Calculated properties

Task: estimate the r2SCAN meta-GGA result for trigonal RbInZrF6 (P-31c, trigonal).
Answer: atomic volume 18.4 A^3/atom

Q: What does r2SCAN+rVV10 give for triclinic HgReF6 (P-1, triclinic)?
A: The atomic volume is 15.3 A^3/atom.

Task: estimate the r2SCAN meta-GGA result for monoclinic ZnSc2F8 (C2/m, monoclinic).
Answer: atomic volume 12.1 A^3/atom

Q: What does r2SCAN meta-GGA give for trigonal LaMgZn2Si2 (P-3m1, trigonal)?
A: The atomic volume is 19.1 A^3/atom.

Task: estimate the r2SCAN meta-GGA result for Zr2TaZn (Pmmm).
Answer: atomic volume 19.5 A^3/atom

Q: What does r2SCAN meta-GGA give for orthorhombic MoPd2Si3 (Pmc21, orthorhombic)?
A: The atomic volume is 14.6 A^3/atom.

Q: What does r2SCAN meta-GGA give for tetragonal LaPt2Au4 (I4/mmm, tetragonal)?
A: The atomic volume is 19.2 A^3/atom.

Task: estimate the r2SCAN meta-GGA result for rhombohedral Rb6NpO6 (R-3, rhombohedral).
Answer: atomic volume 21.6 A^3/atom

Task: estimate the r2SCAN meta-GGA result for Ba2CuAu3Al4 (P-4m2).
Answer: atomic volume 22.3 A^3/atom

Task: estimate the r2SCAN+rVV10 result for Rb2SnI2Br2 (I4/mmm).
Answer: atomic volume 42.7 A^3/atom

Q: What does r2SCAN meta-GGA give for tetragonal Mg2WCo5B2 (P4/mbm, tetragonal)?
A: The atomic volume is 11.0 A^3/atom.

Measurements on MnS (F-43m) find a volume of 21.95 Å³/atom (diffraction).
Q: What does r2SCAN meta-GGA give for orthorhombic manganese(II) sulfide (MnS) (Amm2, orthorhombic)?
A: The atomic volume is 21.2 A^3/atom.